Calculated properties

MACE-MPA-0 (machine-learned potential) run on M'-type YTaO4, starting from the P2/c structure finished: energy of formation = -3.43 eV per atom [experiment: formation enthalpy -2067 kJ/mol (M' monoclinic, powder, 298 K, oxide melt solution calorimetry with literature oxide enthalpies)]
revPBE run on BCT-ZnO, -2.25% uniaxial deformation along [100], cell otherwise fixed finished: theoretical band gap = 0.90 eV [experiment: unstrained ZnO (phase not stated): band gap 3.37 eV (intrinsic ZnO)]
DFT (LDA) run on BaAl2ZrO6 in R32 (remark: without LO-TO splitting) finished: top optical phonon = 768 cm⁻¹
DFT-PBEsol run on RuIrCo2 in C2/m, uniaxial strain ∥ [010]: +0.8% finished: net moment = 0.65 μB per atom
DFT-PBEsol run on PdNiGe2 in P21/m (remark: doubtful: it includes the strain energy of another functional's geometry) finished: energy of formation = -0.37 eV per atom
DFT-HSE06 run on GaAsSe2Te, nanosheet, lattice parameters set to ScAsSe2Te values finished: theoretical smallest direct gap = 1.562 eV
PBEsol+U run on Li8SnO6 in P63cm finished: mean electron mass = 0.57 electron masses
DFT-PBE run on Hf3TiO8 in P-4m2 finished: volume = 10.9 Å³ per atom
EAM (force field) run on Fe5Co3Ni2 in Cmmm (remark: doubtful: it relaxed to a cell whose proportions differ from the given one's by over 8%) finished: bulk modulus = 163 GPa
DFT-PBEsol run on YAlO3 in R-3c finished: energy of formation = -3.39 eV per atom [experiment: YAlO3 (perovskite, Pnma): formation enthalpy -1813.4 kJ/mol (298 K)]
DFT (LDA) run on NbRuCoAl in P4mm, -0.8% biaxial strain in the (001) plane finished: density of states within about 0.2 eV of the Fermi level = 0.752 states/eV per atom, mean Fermi velocity = 2.856 10⁵ m/s
DFT-PBE run on hcp Ag in P63/mmc, uniaxial strain ∥ [0001]: -1% (remark: without LO-TO splitting) finished: top optical phonon = 165 cm⁻¹
DFT-PBE run on TiSiO4 in I-4 finished: bulk modulus = 104 GPa
DFT-PBE run on NaMgSb in P4/nmm finished: theoretical band gap = 1.04 eV
DFT-PBE run on BaSr2MgGe2O8 in P-3m1, -4.5% biaxial strain parallel to (0001), zero out-of-plane strain finished: mean distance to the nearest neighbour = 1.929 Å, shortest distance from Ba to its first shell of neighbours = 2.796 Å, longest distance from Ba to its first shell of neighbours = 2.796 Å
DFT-PBEsol run on PbSn2C3 in P3m1, uniaxial strain ∥ [0001]: -1% finished: mean transverse strain = 0.174 %
SevenNet-0 (machine-learned potential) run on TaVN2 in P-6, uniaxial strain ∥ [1-100]: +0.75% finished: volume = 10.6 Å³ per atom
r2SCAN+rVV10 run on TaVO5 in Pm, 1.5 GPa finished: theoretical smallest direct gap = 1.636 eV
r2SCAN+rVV10 run on ScInO3 in Cc, lattice parameters set to ScBiO3 values finished: theoretical band gap = 2.27 eV
SCAN run on Mg2RuO4 in Cmce (remark: doubtful: the run may have ended in a false, metastable or unconverged electronic or spin state) finished: net moment = 0.02 μB per atom
DFT (LDA) run on Sn2S2SeTe in P3m1, P3m1 order with 30% unlike pairs finished: theoretical band gap = 0.00 eV
DFT (LDA) run on TiNiAl2 in I4/mmm finished: theoretical band gap = 0.00 eV
HSE06@PBE run on Cd3ZnSe4 in P3m1, -0.75% equibiaxial strain in (0001) finished: theoretical band gap = 1.49 eV
mBJ run on In3AlSb2As2 in C2, +0.8% equibiaxial strain in (100) finished: theoretical smallest direct gap = 0.715 eV